Calculated properties

Crystal & Symmetry & Case & Theory & Remark & Average volume per atom [Å³/atom] & measured \\
\hline
rhombohedral Al2CO & R-3m, rhombohedral & +2% (11-20) biaxial strain & r²SCAN & - & 10.2 & - \\
AlRhF6 & R-3 & -1.5% uniaxial strain along [1-100] & vdW-DF-C09 & - & 10.6 & - \\
D019 Co3W & P63/mmc, hexagonal & ε_[0001] = -3%, uniaxial & HSE06 & doubtful & 11.3 & unstrained Co3W (P63/mmc): volume = 11.69 Å³/atom (diffraction) \\
TaNb3Mo3Al & R3 & - & optB86b-vdW & - & 16.8 & - \\
cubic GaNTi3 & Pm-3m, cubic & - & r²SCAN & - & 13.7 & - \\
HgZn3Se3Te & P3m1 & - & PET-MAD-S 1.6 (machine-learned potential) & - & 25.9 & - \\
cubic Ca6Se8Zr & Fm-3m, cubic & under 1 GPa & PBEsol0 & - & 26.0 & - \\
K2YBiTe4 & P2/m & - & vdW-DF-C09 & - & 35.3 & - \\